Computed values

KCu3O4 (P4/mmm), (001) surface / r²SCAN / ionization potential (IP) 3.46 eV
tetragonal PbLa2Se4 (I-42d), (1 0 0) surface / r2SCAN+rVV10 / ionization potential (IP) 5.08 eV
rock-salt tin(II) selenide, (1 0 0) surface / r2SCAN+rVV10 / ionization potential (IP) 4.02 eV; vs measured: SnSe (orthorhombic (GeS-type, Pnma)): ionisation energy = 4.92 eV ((100) face, XPS secondary cut-off)
orthorhombic Li4ZnTeO6 (Fddd), (0 0 1) surface / r²SCAN / ionization potential (IP) 5.50 eV
monoclinic KCu2PaSe4 (C2/m), (0 0 1) surface / r²SCAN / ionization potential (IP) 3.12 eV
orthorhombic MgInPTe (Pmn2_1), (1 3 0) surface / r2SCAN+rVV10 / ionization potential (IP) 5.75 eV
orthorhombic CdIn2Zr2S8 (Imm2), (1 1 0) surface / r2SCAN+rVV10 / ionization potential (IP) 6.61 eV
rhombohedral CaSnN2 (R-3m), (10-14) surface / r²SCAN / ionization potential (IP) 4.02 eV
orthorhombic Cr2WMo2O12 (Pbcn), (1 0 0) surface / r²SCAN / ionization potential (IP) 7.17 eV
cubic Cu3Mn2Ta2O12 (Pn-3), (1 0 0) surface / r2SCAN+U / ionization potential (IP) 6.52 eV
BaNi2V2O8 (R-3), (0001) surface / r2SCAN+U / ionization potential (IP) 5.22 eV
Ca2Hf7O16 (P-31m), (2-1-11) surface / r²SCAN / ionization potential (IP) 6.85 eV
BaZrN2 (P4/nmm), (001) surface / r²SCAN / ionization potential (IP) 2.21 eV
tetragonal HgBe4Te5 (I-4), (1 2 0) surface / r2SCAN+rVV10 / ionization potential (IP) 5.49 eV
hexagonal Ra3GaN3 (P6_3/m), (0001) surface / r²SCAN / ionization potential (IP) 2.60 eV
orthorhombic Nb2WO8 (Pmmn), (0 0 1) surface / r2SCAN+rVV10 / ionization potential (IP) 8.67 eV